* NaCa$_{2}$InCl$_{6}$ (R3, No. 146): PBEsol lowest optical phonon at the zone centre (negative if imaginary) 52.64 cm⁻¹, mean electronic relative permittivity 3.172, long-wavelength refractive index (mean over directions) 1.781, birefringence (extraordinary less ordinary index) -0.026
* CuIrNi2Al4 (Pmm2): PBEsol (remark: doubtful: the k-mesh, or the interpolation on it, may be too coarse) density of states within about 0.2 eV of the Fermi level 0.288 states/eV per atom
* YCo$_{2}$Ge$_{2}$ (I4/mmm, No. 139), -3% biaxial strain in the (001) plane: HSE06 (remark: without LO-TO splitting) highest zone-center phonon frequency 345 cm-1
* LuScTa$_{2}$O$_{8}$ (P2, No. 3): LDA mean electron effective mass 1.49 m_e
* CdSn$_{2}$O$_{5}$ (Cmcm, No. 63): PBEsol (remark: doubtful) hole mass (harmonic mean over directions) 1.259 m_e
* carbon diselenide (Cmce, No. 64), at 3 GPa: HSE06+D3 volume 24 Å³/atom
* HfZrSe2Te2 (Cm), +3% biaxial strain in the (100) plane: rVV10 (remark: without LO-TO splitting) highest zone-center phonon frequency 200 cm-1
* ZrRu$_{4}$Si$_{3}$ (P4/mmm, No. 123): LDA formation energy -0.7 eV/atom
* monoclinic HfO2 (P21/c), +1.12% shear strain between [001] and [010]: PBEsol energy relative to the unstrained cell 0.441 meV/atom, shear stress 1.103 GPa
* tetragonal molybdenum dioxide, +1.2% shear strain between [110] and [001]: vdW-DF (remark: doubtful: the run may have ended in a false, metastable or unconverged electronic or spin state) density of states within about 0.2 eV of the Fermi level 1.315 states/eV per atom, largest spin moment on one atom 0.000 μB
* TiMo2Mn (F-43m): PBEsol lowest optical phonon at the zone centre (negative if imaginary) 230.3 cm⁻¹
* Zr2BiSb (R3m), -2.25% uniaxial strain along [0001]: HISS density of states within about 0.2 eV of the Fermi level 0.170 states/eV per atom, mean Fermi velocity 3.245 10⁵ m/s
* hP12-tungsten diboride (P6$_{3}$/mmc, No. 194): OFR2 volume 9 Å³/atom; vs observed: volume 8.91 Å³/atom (diffraction)
* BaMgCd (P-6m2, No. 187), on the lattice of BaMgAg: SG4 resistivity times mean free path, ρλ (in the basal plane) 15.70 10⁻¹⁶ Ω m², resistivity times mean free path, ρλ (along c) 14.10 10⁻¹⁶ Ω m²
* MgS$_{2}$ (Pa-3, No. 205): r2SCAN static dielectric constant 9
* Al$_{2}$NP (Pmc2$_{1}$, No. 26): r2SCAN calculated band gap 1.0 eV
* Pd$_{2}$Au (Immm, No. 71): PBEsol phonon-limited resistivity at 300 K 7 μΩ cm
* Ca$_{2}$EuLa$_{3}$Zn$_{3}$In$_{3}$ (Imm2, No. 44): HSE06 formation energy -0.5 eV/atom
* PtZn$_{2}$Cu (Cmmm, No. 65): r2SCAN volume 13 Å³/atom
* BaPtCuGe2 (I-4m2): r2SCAN+SOC density of states within about 0.2 eV of the Fermi level 0.506 states/eV per atom
* Ge$_{2}$Sn$_{3}$Si$_{2}$C (Amm2, No. 38): PBEsol density of states within about 0.4 eV of the Fermi level 0.297 states/eV per atom, highest zone-centre vibration of the computed cell 491.4 cm⁻¹
* Hf$_{2}$TiSi$_{6}$ (C222, No. 21): rMS-RPBEl formation energy -0.5 eV/atom
* Hf$_{2}$ZrGa$_{3}$Al$_{6}$ (Fmmm, No. 69), +1.6% biaxial strain in the (001) plane: PET-MAD-S 1.6 (machine-learned potential) lowest optical phonon at the zone centre (negative if imaginary) 66.08 cm⁻¹
* Ca$_{4}$HgO$_{5}$ (I4/m, No. 87): PBEsol shear modulus (Hill average) 60.25 GPa, Young's modulus (Hill average) 154.2 GPa, elastic constant C11 188.5 GPa, elastic constant C12 85.62 GPa, elastic constant C13 72.81 GPa